We ran r²SCAN on tetragonal Ba3SnHf2O9 [No. 123] and found that its B0 is 167 GPa.
When tetragonal P2Pd [No. 139] is calculated with PBE+D3(BJ), the theoretical density is 6.434 g/cc, the average distance from each atom to its closest neighbor is 2.482 Å, the lattice parameter along the a axis is 3.258 Å, the cell parameter along the c axis is 8.186 Å and the mean bond length between the P site and its 4 nearest neighbours is 2.474 Å. Experiment gives P2Pd (NiP2 type, C2/c) a density of 5.631 g/cm³ (calculated from the unit cell).
We ran PET-MAD-S 1.6 (machine-learned potential) on cubic Sc4CN3 [No. 221] and found that its min. optical phonon freq. at Γ (imag. as negative) is 245.9 cm⁻¹.
When trigonal NbAlN2 [No. 156] (on the lattice of NbVN2) is calculated with PBEsol, the computed energy gap is 0.0 eV.
We ran PBE on tetragonal CrFeZnTl [No. 99] (remark: not the ground state; doubtful) and found that its cell parameter along the c axis is 6.057 Å.
We ran PBEsol on rhombohedral YLuO3 [No. 161] (+0.75% uniaxial strain along [11-20]) (remark: doubtful) and found that its hole conductivity effective mass (directional harmonic mean) is 1.773 m_0.
We ran SCAN on Cu2GaAlO4 [P-3m1] and found that its computed energy gap is 1.7 eV. As measured, CuAl0.5Ga0.5O2 (alloy, R-3m) has a band gap of 2.84 eV (optical absorption).
We ran rigid-ion Morse (force field) on trigonal BaSrCaMgSn2O8 [No. 156] and found that its min. optical phonon freq. at Γ (imag. as negative) is -174.6 cm⁻¹.
We ran SevenNet-l3i5 (machine-learned potential) on tetragonal In2O2Te [No. 139] (remark: without LO-TO splitting) and found that its highest optical phonon frequency at Γ is 470 cm⁻¹.
We ran PBE on RbLiSe [F-43m] and found that its formation enthalpy is -0.9 eV/atom.
We ran PBEsol on tetragonal SnSi4C5 [No. 119] (at 10 GPa) (remark: doubtful) and found that its static dielectric constant κ is 11.
When cubic Ni [No. 225] is calculated with PBEsol (remark: doubtful), the VRH Young's modulus is 275.1 GPa, the C11 is 313.4 GPa, the polycrystalline Poisson's ratio ν (Hill average) is 0.299 and the longitudinal acoustic velocity (polycrystalline average) is 6.264 km s⁻¹. In experiments on it, the Young's modulus is 207 GPa, the C11 is 246.5 GPa (single crystal, 293 K, adiabatic), the Poisson's ratio is 0.31 (fcc, 298 K) and the longitudinal speed of sound is 6.04 km/s (polycrystal, 295 K).
When trigonal Ti2NbN3 [No. 164] is calculated with PBE, the min. optical phonon freq. at Γ (imag. as negative) is 156.1 cm⁻¹.
We ran PET-OMat-S (machine-learned potential) on orthorhombic SrZnO2 [No. 62] and found that its volume per atom is 14 Å³ per atom. As measured, it has a volume of 13.90 Å³/atom (diffraction).
We ran r²SCAN on rhombohedral FeLa2BiO6 [No. 148] (-1.6% uniaxial strain along [1-100]) and found that its highest spin magnetic moment among all atomic sites is 4.089 Bohr magnetons, its elastic strain energy is 1.761 meV per atom and its applied uniaxial stress (σ > 0 for tension) is -2.212 GPa.
When rhombohedral Fe4CoNi2 [No. 166] is calculated with WC, the density of states N(E) averaged over approximately EF ± 0.2 eV is 1.167 states/eV per atom, the spin polarization ratio near the Fermi energy is -72.37 % and the highest spin magnetic moment among all atomic sites is 2.753 Bohr magnetons.
We ran PBE on a two-dimensional crystal of WS2 (+3% uniaxial strain along a shortest lattice vector) and found that its min. optical phonon freq. at Γ (imag. as negative) is 279.9 cm⁻¹.
We ran Stillinger-Weber (force field) on hexagonal HgZn2S3 [No. 186] and found that its GH is 27.04 GPa, its VRH Young's modulus is 73.43 GPa, its C11 is 128.0 GPa, its C12 is 66.81 GPa, its C13 is 64.36 GPa and its C33 is 127.3 GPa.
When RuSi [P63/mmc] (started as wurtzite) is calculated with PET-OMat-S (machine-learned potential), the volume per atom is 17 Å³ per atom.
When orthorhombic Ga3NSb2 [No. 71] is calculated with rev-vdW-DF2, the formation enthalpy is 0.1 eV/atom.
When cubic LuHg [No. 221] (on the lattice of LuAu) is calculated with PBEsol, the computed energy gap is 0.0 eV.
We ran PBE on potarite (PdHg) [P4/mmm] (+4.5% biaxial strain in the (001) plane, other dimensions held) and found that its average distance from each atom to its closest neighbor is 2.971 Å, its shortest Pd nearest-neighbour distance is 2.971 Å and its maximum first-shell Pd–neighbour separation r_max is 3.223 Å.
When orthorhombic HfWO5 [No. 31] (+2% biaxial strain in the (100) plane) is calculated with PBE, the computed smallest direct gap is 1.060 eV.
We ran CHGNet 0.3.0 (machine-learned potential) on α-B (+1.5% uniaxial strain along [1-100], other dimensions held) (remark: without LO-TO splitting) and found that its highest optical phonon frequency at Γ is 955 cm⁻¹.